{"compound": "Ti2TaSi2", "space_group": "#127", "method": "the Boltzmann equation for a metal (r²SCAN, scaled by Ziman's formula, with PBEsol's spin-orbit correction)", "phonon-limited resistivity at 77 K from the Ziman formula (r2SCAN, including any spin-orbit correction) [μΩ cm]": 1.80}
{"compound": "anti-ThCr2Si2-type La2BiO2", "method": "r2SCAN", "shear modulus [GPa]": 32, "E-modulus [GPa]": 82}
{"compound": "CuAl2-type Ta2Ni", "space_group": "#140", "measured": "volume 15.69 Å³/atom (diffraction)", "method": "r2SCAN", "atomic volume [Å3/atom]": 15.4}
{"compound": "FeRh3Al4 (110)", "space_group": "#123", "method": "r2SCAN", "surface energy γ [J m⁻²]": 2.09}
{"compound": "A15 V3Au", "space_group": "Pm-3n", "system": "(110) surface", "method": "r2SCAN", "surface energy γ [J m⁻²]": 2.43}
{"compound": "Rh3Te2 (110)", "space_group": "#63", "method": "r²SCAN+rVV10", "surface energy γ [J m⁻²]": 0.96}
{"compound": "SrCaTl (112)", "space_group": "#62", "method": "r2SCAN", "surface energy γ [J m⁻²]": 0.57}
{"compound": "K4MnBr6", "space_group": "#167", "method": "Boltzmann equation in r²SCAN", "average phonon linewidth-to-frequency ratio at 300 K from the Boltzmann transport equation with r2SCAN [%]": 8.70}